{"compound": "orthorhombic ordered PbS0.5Se0.5", "space_group": "Amm2, no. 38", "method": "r²SCAN+rVV10", "volume [Å³/atom]": 27.2}
{"compound": "orthorhombic Pd3Nb2Se8", "space_group": "Pbam, no. 55", "system": "under biaxial strain of -2% in the (001) plane", "method": "r2SCAN", "volume [Å³/atom]": 22.6}
{"compound": "monoclinic LaAsTe3", "space_group": "P2_1/m, no. 11", "method": "MACE-MPA-0 (machine-learned potential)", "remark": "doubtful: it relaxed to a cell whose proportions differ from the given one's by over 8%", "volume [Å³/atom]": 31.0}
{"compound": "monoclinic ordered NiGe0.25Si0.75", "space_group": "Pm, no. 6", "method": "PET-OMat-S (machine-learned potential)", "volume [Å³/atom]": 12.5}
{"compound": "orthorhombic Y3CeO4", "space_group": "Amm2, no. 38", "system": "15 GPa", "method": "SevenNet-l3i5 (machine-learned potential)", "volume [Å³/atom]": 16.6}
{"compound": "cubic K2ZnZrO4", "space_group": "F-43m, no. 216", "system": "6 GPa", "method": "PBE", "volume [Å³/atom]": 20.6}
{"compound": "tetragonal ordered PbZr0.5Ti0.5O3", "space_group": "P4mm, no. 99", "system": "-1% uniaxial strain parallel to [110]", "method": "SCAN", "volume [Å³/atom]": 13.5}
{"compound": "rhombohedral Ba2SrSeO6", "space_group": "R-3, no. 148", "method": "PET-MAD-S 1.6 (machine-learned potential)", "volume [Å³/atom]": 14.7}
{"compound": "rhombohedral SiC", "space_group": "R-3m, no. 166", "method": "AM05", "volume [Å³/atom]": 11.0, "lab value": "SiC (R3m): volume 10.34 Å³/atom (diffraction)"}
{"compound": "hexagonal MoSSe", "space_group": "P-6m2, no. 187", "method": "LDA", "volume [Å³/atom]": 18.2}
{"compound": "monoclinic Ga4Al2SbPAs4", "space_group": "C2, no. 5", "system": "under biaxial strain of -1% in the (001) plane", "method": "GFN1-xTB (tight binding)", "volume [Å³/atom]": 23.5}
{"compound": "monoclinic ordered MgGa0.5Al1.5O4", "space_group": "Cm, no. 8", "system": "+1.2% uniaxial strain parallel to [010]", "method": "PBEsol", "volume [Å³/atom]": 10.1}
{"compound": "tetragonal MgScS2I", "space_group": "I-4m2, no. 119", "system": "under biaxial strain of +1.5% in the (001) plane", "method": "PBEsol", "volume [Å³/atom]": 26.6}
{"compound": "trigonal Hf2Zr3NbN6", "space_group": "P3m1, no. 156", "method": "SCAN", "volume [Å³/atom]": 11.5}
{"compound": "rock-salt RbI", "space_group": "Fm-3m, no. 225", "system": "3 GPa", "method": "rSCAN", "volume [Å³/atom]": 42.5, "lab value": "RbI (Fm-3m) at ambient pressure: volume 49.47 Å³/atom (diffraction)"}
{"compound": "orthorhombic Ba2SrZrTi2O9", "space_group": "Cmmm, no. 65", "method": "PBE", "volume [Å³/atom]": 13.5}